First-principles data

Interstitial C in Fe4Pt in I4/m was studied in r2SCAN meta-GGA, where its binding energy Eb of one inserted C atom equals -1.55 eV, its ΔV_rel(C_i) equals 7.5 Å^3 and its Δμ_tot of the cell upon incorporation of a single C atom equals -1.48 Bohr magnetons.
Experimentally, Y6Fe23 (Fm-3m) has a volume of 15.35 Å³/atom (diffraction). Within r2SCAN meta-GGA, Th6Mn23-type Y6Fe23 in Fm-3m is found to have a mean atomic volume of 15.3 Å³ per atom.
The (01-12) surface of PdSnF6 in R-3 was studied in r2SCAN+rVV10, where its electron affinity (semilocal DFT) equals 6.35 eV and its semilocal IP equals 8.80 eV.
Within band alignment (HSE06, as a correction to r2SCAN+rVV10), the (100) CoP2 surface in P2_1/c, #14 is found to have a HSE06 driving force for photocatalytic H₂ evolution at pH 7 of -0.58 eV, a VBM offset below the O₂/H₂O redox level at pH 7 (HSE06) of 0.11 eV and a lower of the HER and OER driving forces at pH 7 for the most stable facet (HSE06) of -0.58 eV.
Within r2SCAN, against HSE06's band edges, a P_S center in CdCu2GeTeS3 in Cm, #8 is found to have a deepest defect level measured from the nearest band edge of 0.11 eV and a dopant acceptor ionization energy EA − EV of 0.11 eV.
The (201) surface of KIn2Bi3 in P-421m was studied in r2SCAN+rVV10, where its workfunction equals 3.37 eV.
Within r2SCAN meta-GGA, Cu2PbSiS4 in P3_221, #154 is found to have a mean atomic volume of 20.0 Å³ per atom.
Within r2SCAN+rVV10, CuLaBaTe3 in Pnma, #62 is found to have a bulk modulus of 37 GPa.
Within r2SCAN+rVV10, PdLi2Br4 in Cmce, #64 is found to have a bulk modulus of 24 GPa.
The (11-20) surface of Tl2PbMo2O8 in R-3m (against: GaAs) was studied in r2SCAN+rVV10 (remark: the crystal distorts in a learned potential), where its semilocal IP equals 6.74 eV and its electron affinity (semilocal DFT) equals 3.28 eV.
the (100) Rh16W7O48S surface in Fmmm, #69 was studied in r2SCAN meta-GGA, where its γ_surf equals 1.34 J/m2.
Within band alignment (HSE06, as a correction to r2SCAN+rVV10), the (110) ZnMgSi2P4 surface in I-4, #82 (remark: from the mean of two faces 0.5 eV apart) is found to have a minimum band offset relative to CdTe (HSE06) of 0.17 eV, a HSE06 valence band offset (hole barrier) from CdTe at the most stable surface of 0.17 eV and an E_CBM − E_CBM(CdTe) for the most stable facet in HSE06 of 0.25 eV.
Within r2SCAN+U+rVV10, Ni2K3O4 in Cmcm, #63 is found to have a calculated energy gap of 0.93 eV.
Within the study of doping limits (r2SCAN, against HSE06's band edges), NaGaTe2 in I4/mcm is found to have an EC − EF at the n-type doping limit of 0.08 eV and a VBM-referenced Fermi energy at the hole-doping limit of -0.14 eV.
AlLa3C3 in P2_1/c, #14 was studied in r2SCAN, for its lowest face, where its specific surface energy equals 0.52 J/m2 and its surface ionization energy equals 2.16 eV.
Within the study of a defect (r2SCAN, against HSE06's band edges), Cr on Zr's site in Zr2ON2 in C2/m is found to have an E_f(defect) at EF = (EV + EC)/2 for the most favorable chemical potentials of 1.47 eV.